Computed values

TiO in P6̄2m, (0001) in-plane biaxial strain of +3% by PET-OMat-S (machine-learned potential) -> lowest optical phonon at the zone centre (negative if imaginary) 242.1 cm⁻¹
MgZnCdSnSe4 in I-4 by hybrid DFT (HSE06) -> lowest optical phonon at the zone centre (negative if imaginary) 46.30 cm⁻¹
LaYPt2B2N2 in P4mm by PET-OMat-S (machine-learned potential) -> lowest optical phonon at the zone centre (negative if imaginary) 37.08 cm⁻¹
SnHfCd₂O₆ in R3 by DFT (r2SCAN) -> lowest optical phonon at the zone centre (negative if imaginary) 82.97 cm⁻¹, mean electronic relative permittivity 4.457, long-wavelength refractive index (mean over directions) 2.111, birefringence (extraordinary less ordinary index) -0.056
RhZrAs in F4̄3m by DFT (r2SCAN) -> lowest optical phonon at the zone centre (negative if imaginary) 192.2 cm⁻¹, mean electronic relative permittivity 15.40, mean lattice thermal conductivity at 300 K 22.75 W/(m K), mean lattice thermal conductivity at 300 K with a single isotope of each element 23.36 W/(m K), long-wavelength refractive index (mean over directions) 3.924, birefringence (extraordinary less ordinary index) 0.000
ZnSe in P4₂/mnm by DFT (r2SCAN) -> lowest optical phonon at the zone centre (negative if imaginary) 19.90 cm⁻¹, mean electronic relative permittivity 6.028, long-wavelength refractive index (mean over directions) 2.455, birefringence (extraordinary less ordinary index) 0.008; vs lab value: ZnSe (F-43m): electronic permittivity 5.9, refractive index 2.4 (mean value)
CuGeBi in P3m1 by DFT (PBEsol) -> lowest optical phonon at the zone centre (negative if imaginary) 85.76 cm⁻¹
Ag₂Au₃ in C2/m, at 2 GPa by EAM (force field) -> lowest optical phonon at the zone centre (negative if imaginary) 65.71 cm⁻¹
Al₂Hf₃B₄ in R32, +1.6% uniaxial deformation along [11̄00] by PET-OMAD-S (machine-learned potential) -> lowest optical phonon at the zone centre (negative if imaginary) 107.0 cm⁻¹
Mg2CdHgTe4 in P3m1 by hybrid DFT (HSE06) -> lowest optical phonon at the zone centre (negative if imaginary) 23.32 cm⁻¹
Pt₃WS₈ in P3̄m1 by r2SCAN+rVV10 -> lowest optical phonon at the zone centre (negative if imaginary) 21.41 cm⁻¹
Sn₃CuBa in I4mm by optB88-vdW -> lowest optical phonon at the zone centre (negative if imaginary) 60.94 cm⁻¹
ZrAuCu4 in P6/mmm by SevenNet-l3i5 (machine-learned potential) -> lowest optical phonon at the zone centre (negative if imaginary) 68.32 cm⁻¹
In₂CuAuO₄ in P6̄m2 by DFT (r2SCAN) -> lowest optical phonon at the zone centre (negative if imaginary) 35.27 cm⁻¹, mean lattice thermal conductivity at 300 K 21.01 W/(m K), lattice thermal conductivity across the c axis at 300 K 19.59 W/(m K), lattice thermal conductivity along the c axis at 300 K 23.84 W/(m K), mean lattice thermal conductivity at 300 K with a single isotope of each element 21.25 W/(m K)
ZrLiCsBr₄Cl₂ in C2 by PET-MAD-S 1.6 (machine-learned potential) -> lowest optical phonon at the zone centre (negative if imaginary) 26.73 cm⁻¹
Zn₄MgO₅ in R3m by DFT (r2SCAN) -> lowest optical phonon at the zone centre (negative if imaginary) 57.53 cm⁻¹, mean lattice thermal conductivity at 300 K 33.20 W/(m K), lattice thermal conductivity across the c axis at 300 K 37.74 W/(m K), mean lattice thermal conductivity at 300 K with a single isotope of each element 36.17 W/(m K)
AlCoIrNb in F4̄3m by DFT (r2SCAN) -> lowest optical phonon at the zone centre (negative if imaginary) 175.3 cm⁻¹
Ga₃BN₂P₂ in P4̄m2, at the lattice parameters of Al₃BN₂P₂ by MACE-MPA-0 (machine-learned potential) -> lowest optical phonon at the zone centre (negative if imaginary) 98.54 cm⁻¹
Sn₈GeSi in I4̄ by DFT (PBEsol) -> lowest optical phonon at the zone centre (negative if imaginary) 51.77 cm⁻¹
Ni₅Co in Cmmm by DFT (PBEsol) -> lowest optical phonon at the zone centre (negative if imaginary) 193.6 cm⁻¹
PtS₂Cl₂ in C2/m, +1.6% uniaxial deformation along [010] by vdW-DF-cx -> lowest optical phonon at the zone centre (negative if imaginary) 106.5 cm⁻¹
In₂NaBr₃ in Immm by DFT (r2SCAN) -> lowest optical phonon at the zone centre (negative if imaginary) -27.40 cm⁻¹, mean electronic relative permittivity 4.771, long-wavelength refractive index (mean over directions) 2.184
Th₂NAsO in P3m1 by DFT (r2SCAN) -> lowest optical phonon at the zone centre (negative if imaginary) 91.01 cm⁻¹, mean electronic relative permittivity 8.640, long-wavelength refractive index (mean over directions) 2.939
V₂BaAs₂O₁₁ in R3̄m by DFT (r2SCAN) -> lowest optical phonon at the zone centre (negative if imaginary) -510.1 cm⁻¹